At the DFT-r2SCAN level, ReNb$_8$ [I4/mmm, #139] (at p = 4 GPa) shows a lattice constant a of 9.792 Å, a lattice parameter c of 3.228 Å, a crystal density of 9.971 g/cm^3, a mean nearest-neighbour (NN) spacing of 2.787 Å, a min. Nb–1NN distance of 2.767 Å and a maximum distance from Nb to its first-shell neighbors of 3.307 Å.
According to DFT-r2SCAN, Pb$_2$Sn$_2$SeTe$_3$ [Cmmm, #65] (at p = 3 GPa) has a lattice constant a of 8.840 Å, a lattice parameter b of 12.47 Å, a lattice parameter c of 4.426 Å, a crystal density of 7.578 g/cm^3, a mean nearest-neighbour (NN) spacing of 3.083 Å and a min. Sn–1NN distance of 3.065 Å.
According to DFT-r2SCAN, VCsCl$_3$ [P6$_3$/mmc, #194] (biaxially strained by +1.5% in the (0001) plane) (remark: doubtful: the run may have ended in a false, metastable or unconverged electronic or spin state) has a lattice constant a of 7.449 Å, a lattice parameter c of 5.744 Å, a crystal density of 3.491 g/cm^3, a mean nearest-neighbour (NN) spacing of 2.707 Å, a min. Cl–1NN distance of 2.464 Å and a maximum distance from Cl to its first-shell neighbors of 2.464 Å. In experiments on unstrained VCsCl3 (hexagonal, CsNiCl3 type, P63/mmc), a = 7.23, c = 6.03 Å.
According to DFT-r2SCAN, AuYBa$_2$O$_6$ [Fm-3m, #225] has a lattice constant a of 8.388 Å, a crystal density of 7.389 g/cm^3 and a mean nearest-neighbour (NN) spacing of 2.210 Å.
At the DFT-HSE06 level, RbAuF6 [R-3] shows a lattice constant a of 7.799 Å, a lattice parameter c of 7.750 Å, a crystal density of 4.837 g/cm^3, a min. Rb–1NN distance of 3.039 Å and a maximum distance from Rb to its first-shell neighbors of 3.140 Å. Measurements on RbAuF6 (R-3) find a = 7.638 Å (powder X-ray diffraction).
According to DFT-HSE06, LiNbO3-type ZnTiO3 [R3c] has a lattice constant a of 5.088 Å, a lattice parameter c of 13.73 Å, a crystal density of 5.217 g/cm^3, a mean nearest-neighbour (NN) spacing of 1.887 Å, a min. Zn–1NN distance of 2.025 Å and a maximum distance from Zn to its first-shell neighbors of 2.245 Å. Experiment gives ZnTiO3 (R3c) a = 5.095, c = 13.718 Å (LiNbO3 type). Experiment gives ZnTiO3 (R-3) a density of 5.12 g/cm³ (298 K).
According to DFT-r2SCAN, InAgSeTe [R3m, #160] (biaxially strained by -1.2% in the (0001) plane) has a lattice constant a of 4.429 Å, a lattice parameter c of 21.85 Å, a crystal density of 5.762 g/cm^3, a mean nearest-neighbour (NN) spacing of 2.706 Å, a min. Te–1NN distance of 2.685 Å and a maximum distance from Te to its first-shell neighbors of 2.735 Å.
According to DFT-r2SCAN, Al$_4$Cu$_4$NiCo [Cm, #8] (+0.5% [001] uniaxial strain) has a lattice constant a of 11.59 Å, a lattice parameter b of 4.006 Å, a lattice parameter c of 6.702 Å, a crystal density of 6.140 g/cm^3, a mean nearest-neighbour (NN) spacing of 2.403 Å and a min. Co–1NN distance of 2.414 Å.
According to DFT-r2SCAN, W4IrPt3 [Fmm2] (+0.8% uniaxial strain along [010]) has a lattice constant a of 5.488 Å, a lattice parameter b of 9.033 Å, a lattice parameter c of 9.850 Å, a crystal density of 20.58 g/cm^3, a mean nearest-neighbour (NN) spacing of 2.743 Å and a min. W–1NN distance of 2.740 Å.
According to DFT-r2SCAN, Mo4AlGeC2 [P-6m2] has a lattice constant a of 3.072 Å, a lattice parameter c of 12.99 Å, a crystal density of 7.936 g/cm^3, a mean nearest-neighbour (NN) spacing of 2.272 Å, a min. Mo–1NN distance of 2.111 Å and a maximum distance from Mo to its first-shell neighbors of 2.128 Å.
According to DFT-r2SCAN, V$_3$GeN [Cmcm, #63] (biaxially strained by +2.4% in the (001) plane) has a lattice constant a of 3.102 Å, a lattice parameter b of 10.27 Å, a lattice parameter c of 7.583 Å, a crystal density of 6.585 g/cm^3, a mean nearest-neighbour (NN) spacing of 2.105 Å and a min. V–1NN distance of 1.940 Å.
At the r2SCAN+D3(BJ) level, C$_4$H$_3$F$_2$N [Pbca, #61] (at p = 2 GPa) shows a lattice constant a of 5.345 Å, a lattice parameter b of 10.71 Å, a crystal density of 1.910 g/cm^3 and a mean nearest-neighbour (NN) spacing of 1.168 Å. In the lab, C4H3F2N (Pbca) shows a = 5.551, b = 11.017, c = 13.597 Å (120 K, diffraction, on the paper's own axes).
According to DFT-r2SCAN, Al$_3$RhHg$_2$ [R-3m, #166] (at p = 10 GPa) has a lattice constant a of 5.405 Å, a lattice parameter c of 11.45 Å, a crystal density of 10.06 g/cm^3, a mean nearest-neighbour (NN) spacing of 2.587 Å and an average distance from the Hg site to its 16 nearest neighbors of 3.064 Å.
According to DFT-PBEsol, Co$_3$RuGeSi$_3$ [R3, #146] (biaxially strained by -1% in the (0001) plane) has a lattice constant a of 6.289 Å, a lattice parameter c of 7.997 Å, a crystal density of 7.907 g/cm^3, a mean nearest-neighbour (NN) spacing of 2.322 Å, a min. Co–1NN distance of 2.311 Å and a maximum distance from Co to its first-shell neighbors of 2.851 Å.
According to DFT-PBEsol, AlB$_4$Sb$_3$As$_2$ [R3m, #160] (+2.25% [11-20] uniaxial strain) has a lattice constant a of 3.604 Å, a lattice parameter c of 47.31 Å, a crystal density of 5.410 g/cm^3, a mean nearest-neighbour (NN) spacing of 2.207 Å, a min. As–1NN distance of 2.063 Å and a maximum distance from As to its first-shell neighbors of 2.200 Å.
According to DFT-r2SCAN, Pd5Si2 [C2/c] has a lattice constant a of 12.92 Å, a lattice parameter b of 5.851 Å, a lattice parameter c of 5.516 Å, a crystal density of 9.460 g/cm^3, a mean nearest-neighbour (NN) spacing of 2.370 Å and a β (conventional cell) of 97.75 degrees.